Simulation summary

We ran DFT (PBE) on anhydrous cadmium sulfate (space group I-4) and found that its electron effective mass m* is 0.66 m_0. When CdZnO2 (space group P3m1) (at 10 GPa) is calculated with PBE+U, the lowest optical phonon frequency at Γ (imaginary shown as negative) is 51.42 cm-1. When Ba2BiNbO6 (space group P4/mmm) (at 16 GPa) is calculated with DFT (PBE) (remark: doubtful), the density of electronic states g(E) within roughly 0.2 eV on either side of the Fermi level is 0.143 states/eV per atom. When an isolated sheet of Se3SiZn is calculated with revPBE (remark: doubtful: it includes the strain energy of another functional's geometry), the E_f is -0.22 eV per atom. We ran DFT (PBE) on KNbO3 (space group Amm2) and found that its calculated minimum vertical band gap is 2.816 eV. When Br3Cl3Cs2Pb2 (space group P-4m2) (at 2 GPa) is calculated with DFT (PBEsol), the electron effective mass m* is 0.19 m_0. When MgO6ReSr2 (space group Fm-3m) (+3.6% shear strain between [001] and [110]) is calculated with DFT (PBEsol), the net spin moment is 0.09 μB/atom. When AlRu2Ta (space group P4/mmm) is calculated with DFT (PBEsol), the density of electronic states g(E) within roughly 0.2 eV on either side of the Fermi level is 0.241 states/eV per atom and the average Fermi velocity is 4.504 10⁵ m/s. We ran PET-OMat-S (machine-learned potential) on 14H-SiC (space group P3m1) (-1.6% uniaxial strain along [1-100]) and found that its energy relative to the unstrained structure is 3.911 meV/atom and its uniaxial stress σ (positive in tension) is -7.444 GPa. In experiments on unstrained Zr2Ni (I4/mcm), the band gap is 0 eV (a metal, no gap). We ran DFT (PBE) on C16 Zr2Ni (space group I4/mcm) (+3% biaxial strain in the (001) plane, other dimensions held) and found that its calculated electronic band gap is 0.00 eV. When Ba4ORbSb3 (space group I4/mcm) (-1% biaxial strain in the (001) plane) is calculated with DFT (PBE), the energy relative to the unstrained structure is 1.310 meV/atom and the mean biaxial stress (tension positive) is -0.514 GPa. When Ga2SSe (space group P-3m1) is calculated with GW (G₀W₀@PBE), the calculated electronic band gap is 2.08 eV.